compound, symmetry, system, measured, theory, result
Al₃SbAs₂, "P3m1, no. 156", -, -, PBE, volume per atom 25.7 A^3/atom
InGa2N3, Imm2, -, -, r²SCAN, minimum optical phonon frequency ω_min at the Γ point (imaginary modes negative) 129.4 cm-1
AlSb, F-43m, +4.5% biaxial strain in the (111) plane, unstrained AlSb (F-43m): volume = 28.86 Å³/atom (diffraction), PBEsol, volume per atom 31.3 A^3/atom
tetragonal BaTiO₃, -, under biaxial strain of +2.4% in the (110) plane, BaTiO3 (P4mm): band gap = 3.2 eV (undoped), HSE06, calculated electronic band gap 3.24 eV